[r²SCAN] BeAl (P-6m2), at 2 GPa: volume = 12.4 Å³/atom
[r²SCAN] α-Pb3V2O8: volume = 15.2 Å³/atom [experiment: Pb3V2O8 (R-3m): volume = 16.27 Å³/atom (diffraction)]
[optB88-vdW] Mo3WS8 (Imm2): volume = 18.5 Å³/atom
[r²SCAN] vacancy-ordered double perovskite Rb2SnCl6 (#225), +1.5% [110] uniaxial strain: volume = 29.5 Å³/atom [experiment: unstrained Rb2SnCl6 (Fm-3m): volume = 28.94 Å³/atom (diffraction)]
[GGA-PBE] LiAu3 (I4/mmm): volume = 17.1 Å³/atom [experiment: LiAu3 (Pm-3m): volume = 15.68 Å³/atom (diffraction)]
[MACE-MPA-0 (machine-learned potential)] trigonal SnO2 (#154): volume = 19.4 Å³/atom [experiment: SnO2 (P42/mnm): volume = 11.92 Å³/atom (diffraction)]
[AM05] V2W3C2N3 (Pm): volume = 9.5 Å³/atom
[LDA] rhombohedral ordered AlAs0.5Sb0.5 (#160): volume = 25.5 Å³/atom
[MACE-MPA-0 (machine-learned potential)] rhombohedral ordered Zn0.5Cd0.5SnO3 (#146): volume = 12.7 Å³/atom
[EAM (force field)] TiCoPtCu (Pmmm) (remark: doubtful: it relaxed to a cell whose proportions differ from the given one's by over 8%): volume = 13.4 Å³/atom
[GGA-PBEsol] rhombohedral ScInO3 (#155), +0.8% [11-20] uniaxial strain: volume = 12.2 Å³/atom
[PET-OMat-S (machine-learned potential)] trigonal Zr4In2CN (#164): volume = 18.1 Å³/atom
[SCAN] cubic AuInAl (#216): volume = 20.3 Å³/atom
[GGA-PBEsol] tetragonal NbZrO4 (#115): volume = 10.7 Å³/atom
[PET-OMat-S (machine-learned potential)] In6AlAs4Sb3 (R3m): volume = 31.7 Å³/atom
[PET-OMAD-S (machine-learned potential)] BiTe (Fm-3m), +1% biaxial strain in the (110) plane: volume = 32.7 Å³/atom [experiment: unstrained BiTe (Fm-3m): volume = 33.85 Å³/atom (diffraction)]
[LAK] orthorhombic ordered Zr0.5Ti0.5O2 (#65), +2% [100] uniaxial strain: volume = 12.0 Å³/atom
[GFN1-xTB (tight binding)] cubic ordered Ge0.5Sn0.5 (#225): volume = 20.9 Å³/atom
[PET-OMat-S (machine-learned potential)] orthorhombic LiCo3O4 (#65), pressure: 20 GPa: volume = 8.2 Å³/atom
[GGA-PBEsol] Ga2O3 (R-3), -2.4% uniaxial strain along [0001]: volume = 10.0 Å³/atom [experiment: unstrained Ga2O3 (C2/m): volume = 10.44 Å³/atom (273 K, diffraction)]
[EAM (force field)] orthorhombic CoAg2Cu (#40): volume = 14.6 Å³/atom
[SevenNet-0 (machine-learned potential)] Zr7P4O8 (P-1), +1% uniaxial strain along [010]: volume = 16.5 Å³/atom
[GFN1-xTB (tight binding)] rhombohedral ordered In0.25Al0.75P (#160), (10-10) plane strained biaxially by +1.5%: volume = 23.1 Å³/atom
[Tersoff (force field)] rhombohedral ordered Ge0.25Si0.75 (#160), (0001) plane strained biaxially by -2.4%: volume = 19.9 Å³/atom
[GGA-PBE] Ni2PAs (Amm2), Amm2 order with 39% unlike pairs: volume = 13.7 Å³/atom
[r²SCAN] triclinic ordered ZnSi0.25Ge0.75N2 (#1), +2.4% [010] uniaxial strain: volume = 11.8 Å³/atom
[MACE-MPA-0 (machine-learned potential)] Hg3SeTe2 (Imm2): volume = 35.0 Å³/atom
[PET-MAD-S 1.6 (machine-learned potential)] wurtzite CdS (P63mc), -1% uniaxial strain along [11-20]: volume = 25.3 Å³/atom [experiment: unstrained CdS (P63mc): volume = 25.12 Å³/atom (diffraction)]
[GGA-PBEsol] rhombohedral ZnGeN2 (#160): volume = 11.5 Å³/atom [experiment: ZnGeN2 (Pna21): volume = 11.40 Å³/atom (diffraction)]
[GFN1-xTB (tight binding)] tetragonal SnSi11 (#115): volume = 22.7 Å³/atom
[PET-OMAD-S (machine-learned potential)] trigonal CaGaGeH (#156), (0001) plane strained biaxially by +1%: volume = 17.1 Å³/atom [experiment: unstrained CaGaGeH (P3m1): volume = 17.90 Å³/atom (diffraction)]
[GGA-PBE] cubic NaLaSn2O6 (#225): volume = 13.5 Å³/atom